HSE06 predicts that Na3Li4Zn3Cl13 (space group P63) has a theoretical least direct gap of 5.92 eV.
r²SCAN gives hexagonal Na2LiSb (space group P63/mmc) an electronic permittivity by r2SCAN of 6.73.
r²SCAN predicts that Bi2InGaO6 (space group R3) has a density of 8.72 g/cm³, an energy above competing phases of 55 meV/atom and a cohesive energy of 4.26 eV/atom.
evGW0 predicts that α-OsP4 (space group P21/c) has a theoretical band gap of 1.17 eV. Measurements on it find a band gap of 0.4 eV (r, CdP4 type, powder, 300 to 500 K, thermal gap, twice the resistivity activation energy, resistivity vs temperature).
r²SCAN predicts that tetragonal KTlPb2Te4 (space group I-42m) has a volume of 34.3 Å³/atom.
Boltzmann equation in PET-MAD, on a structure that the potential relaxed and DFT didn't predicts that rhombohedral La2ThO5 (space group R-3m) (temperature: 300) has a mean lattice thermal conductivity at 300 K by the Boltzmann equation in a learned potential of 3.53 W/(m K), a lattice thermal conductivity in its best direction at 300 K by the Boltzmann equation in a learned potential of 4.16 W/(m K), a lattice thermal conductivity in its worst direction at 300 K by the Boltzmann equation in a learned potential of 2.26 W/(m K), a ratio of the best direction's lattice thermal conductivity to the worst's at 300 K by the Boltzmann equation in a learned potential of 1.84, a mean lattice thermal conductivity with one isotope of each element at 300 K by the Boltzmann equation in a learned potential of 3.53 W/(m K) and a mean width of the phonons, as a share of their frequency, at 300 K by the Boltzmann equation in a learned potential of 3.6 %.
HSE06 predicts that orthorhombic LiMgVO4 (space group Cmcm) has a theoretical band gap of 4.92 eV. Experiment gives it a band gap of 3.43 eV (powder, UV-Vis diffuse reflectance).
r²SCAN gives orthorhombic Ca4Ga3Te (space group Cmcm) a spin polarisation of the current, negative for the minority spin of 0.0 %, a lowest plasma frequency of any direction of 0.85 eV, a highest plasma frequency of any direction of 3.39 eV, a resistivity times mean free path of 29.6 10⁻¹⁶ Ω m², a resistivity times mean free path, along the best axis of 21.1 10⁻¹⁶ Ω m² and a resistivity times mean free path, along the worst axis of 131.4 10⁻¹⁶ Ω m².
r²SCAN+rVV10 predicts that rhombohedral CrP2H (space group R-3m) has a lowest optical vibration at Γ of 82 cm⁻¹ and a highest vibration at Γ, with the longitudinal shift of 2343 cm⁻¹.
r²SCAN+D4 predicts that tetragonal LuHS (space group P4/nmm) has a net moment of 0.00 μB/atom.
optB86b-vdW gives rhombohedral Sn3TaS2 (space group R3m) an energy of formation of -0.59 eV/atom.
r²SCAN gives LiHfF5 (space group C2/c) an energy of formation of -3.78 eV/atom.